Calculated properties

We ran PBEsol+DMFT on VZn5Ag2 (space group I4/mmm) (same cell size and shape as VAu5Ag2) and found that its theoretical band gap is 0.00 eV.
When NaTbO2 (space group Imma) is calculated with DFT-HSE06, the theoretical band gap is 3.08 eV.
We ran HISS+SOC on GaBNP (space group Cmm2) and found that its theoretical band gap is 1.47 eV.
We ran DFT-HSE06 on MgNiGa (space group I4mm) (on the lattice of MgPdGa) and found that its theoretical band gap is 0.00 eV.
We ran DFT-PBEsol on VMn3Se6 (space group R-3) and found that its theoretical band gap is 0.00 eV.
When Ca4ZnO5 (space group I4) is calculated with DFT-r2SCAN, the theoretical band gap is 3.81 eV.
When Ti6GaN (space group R-3) is calculated with AM05, the theoretical band gap is 0.00 eV.
We ran r2SCAN+D3(BJ) on YPd2Al (space group P63/mmc) ((0001) biaxial strain, ε = +1%) and found that its theoretical band gap is 0.00 eV.
When HfZrCo2Au2Zn2 (space group P-4m2) is calculated with WC, the theoretical band gap is 0.00 eV.
We ran DFT-HSE06 on MnPt2Al (space group Cmmm) (remark: not the ground state) and found that its theoretical band gap is 0.00 eV.
We ran EV93 on strontium hafnium selenide (space group Cmcm) and found that its theoretical band gap is 0.82 eV.
We ran EV93 on magnesium metasilicate (space group P21/c) (under biaxial strain of +3% in the (100) plane, other dimensions fixed) and found that its theoretical band gap is 5.39 eV. Experimentally, unstrained MgSiO3 (enstatite, Pbca) has a band gap of 8.8 eV (300 K, normal-incidence specular reflectance).
We ran DFT-HSE06 on strontium hexafluorotitanate (space group R-3m) and found that its theoretical band gap is 6.56 eV.
We ran DFT-PBEsol on CdHgSTe (space group P3m1) ((11-20) biaxial strain, ε = +0.5%) and found that its theoretical band gap is 0.00 eV.
We ran DFT-r2SCAN on Si4CSn3 (space group Pmm2) ((001) biaxial strain, ε = -2%) and found that its theoretical band gap is 0.00 eV.
When C3H3BrN2O3 (space group P21/m) (at 6 gigapascals) is calculated with CAM-B3LYP, the theoretical band gap is 6.78 eV.
When Sc6FeAg2 (space group Amm2) is calculated with r2SCAN-L, the theoretical band gap is 0.00 eV.
When HfTa2TiO8 (space group P2/m) (at 5 gigapascals) is calculated with DFT-HSE06, the theoretical band gap is 0.00 eV.
When Ti4S2Te3Se3 (space group Pm) (same cell size and shape as W4S2Te3Se3) is calculated with r2SCAN+rVV10, the theoretical band gap is 0.00 eV.
When Ta2AlC MAX phase (space group P63/mmc) is calculated with DFT-HSE06, the theoretical band gap is 0.00 eV. In experiments on it, the band gap is 0 eV (211 MAX phase, a metal, no gap).
We ran DFT-HSE06 on Cs2RbRuF6 (space group I4/m) (remark: doubtful) and found that its theoretical band gap is 2.52 eV.
We ran DFT-PBEsol on Ti3Ru5 (space group Cmmm) and found that its theoretical band gap is 0.00 eV.
When ScSb3Se4TeS (space group Pm) (at 4.5 gigapascals) is calculated with HSE06+D3, the theoretical band gap is 0.39 eV.
We ran OFR2 on Fe4IrCuGe2 (space group P-4m2) and found that its theoretical band gap is 0.00 eV.
When beta-lutetium pyrosilicate (at 1.5 gigapascals) is calculated with r2SCAN+D3(BJ)-ATM, the theoretical band gap is 5.35 eV. Experiment gives Lu2Si2O7 (C2/m) at ambient pressure an optical gap of 7.15 eV (10 K, exciton peak in synchrotron VUV luminescence excitation).
When PbH3F (space group Pnma) is calculated with HSE06+D3, the theoretical band gap is 5.63 eV.
We ran DFT (LDA) on Cs2YScSe4 (space group P-3m1) ((11-20) biaxial strain, ε = +2.4%) and found that its theoretical band gap is 1.35 eV.
We ran DFT-HSE06 on TiWCSi (space group R3m) ((0001) biaxial strain, ε = +2.4%) and found that its theoretical band gap is 0.00 eV.
When RuSn8 (space group P-62m) is calculated with PBEsol+DMFT, the theoretical band gap is 0.00 eV.
We ran DFT (LDA) on MgIn2 (space group I4/mmm) (under uniaxial strain of +3% in the [110] direction) and found that its theoretical band gap is 0.00 eV.
When bismite (bismuth(III) oxide) (+2% [100] uniaxial strain, lateral dimensions fixed) is calculated with GW (G0W0 from HSE06), the theoretical band gap is 3.44 eV. Experimentally, unstrained Bi2O3 (P21/c) has a band gap of 2.9 eV.
We ran DFT-r2SCAN on Li2MgSiS4 (space group I-4) ((001) biaxial strain, ε = -1%) and found that its theoretical band gap is 3.92 eV.